DFT results

With HSE06, on the structure from r2SCAN+U, we obtain for BeCo2Al6O12 (R-3m) an ion-clamped dielectric constant of 3.18. With DFT-r2SCAN, we obtain for ordered Sc2Mg0.5Zn0.5Cu2 (P4/m) a mean formation energy of a set of vacancies of 1.38 eV. With DFT-r2SCAN, we obtain for the (11-20) surface of HfTa2Co2CuInSnGe (P3m1) (no spin) a surface energy σ of 2.21 J m⁻². With r2SCAN+rVV10, we obtain for a (301)-oriented KLi2SbTe4 surface (I-42m) (remark: perhaps lowered by a distortion) a surface energy σ of 0.33 J m⁻². With DFT-r2SCAN, we obtain for Pb17PtZr6Ti12O54 (Pm) a volume per atom of 13.7 Å³ per atom. With DFT-r2SCAN, we obtain for MgTi2N3 (C2/m) a net magnetic moment μ of 0.00 Bohr magnetons per atom. With DFT-r2SCAN, we obtain for the (110) surface of Sm3Au3Sb4 (I-43d) (remark: on (110), nearest to Sb and Sm) an energy barrier for NH3 dissociation from the molecularly adsorbed state (r²SCAN) of 1.55 eV, a dissociative adsorption barrier of gas-phase NH3 (r2SCAN) of 0.31 eV, a NH3 dissociated-state energy with the fragments next to each other (r2SCAN meta-GGA) of -0.55 eV and a transition-state energy E_TS for dissociative adsorption of NH3 (r²SCAN) of 0.31 eV. With DFT-r2SCAN, we obtain for lithium gallium telluride (LiGaTe2) (Pna2_1) a volume per atom of 30.2 Å³ per atom. With DFT-r2SCAN, we obtain for the (01-12) surface of yttrium gold oxide (YAuO2) (R-3m) an IP of 5.31 eV. With a Pourbaix diagram (r2SCAN, with tabulated energies of ions and oxides), we obtain for Ag2BiCuAl4O12 (Immm) (pH: 7) an energy above the Pourbaix hull at pH = 7 and E = 1.23 V of 0.07 eV/atom, a fraction of non-O, non-H atoms dissolved or released as gas at pH 7 and 1.23 V of 25 % and a volume ratio of oxygen-containing solid products to the parent phase at pH 7 and 1.23 V of 1.1. Calculations on 3R-TaS2 with r2SCAN+rVV10 yield a volume per atom of 19.6 Å³ per atom. As measured, TaS2 (Fmm2) has a volume of 35.06 Å³/atom (diffraction). With DFT-r2SCAN, we obtain for lanthanum copper antimonide (La4CuSb4) (P-43m) a volume per atom of 31.9 Å³ per atom. Calculations on palladium titanium oxide (PdTiO3) (R-3) with r2SCAN+U yield a net magnetic moment μ of 0.00 Bohr magnetons per atom. Calculations on ordered K1.5Na0.5SnS3 (C2/m) with r2SCAN+rVV10 yield a theoretical density of 3.30 g cm⁻³, an energy above the lowest-energy combination of other phases of 10 meV/atom and a cohesive energy E_c of 3.51 eV/atom. With DFT-r2SCAN, we obtain for a (021)-oriented HfGeSi surface (Cmcm) (slab: large) a r2SCAN-calculated hydrogen adsorption energy ΔE_H of -0.09 eV. Calculations on stage-1 CsC8 with DFT-r2SCAN yield an elastic shear modulus of 70 GPa and a Young's modulus (Y) of 172 GPa.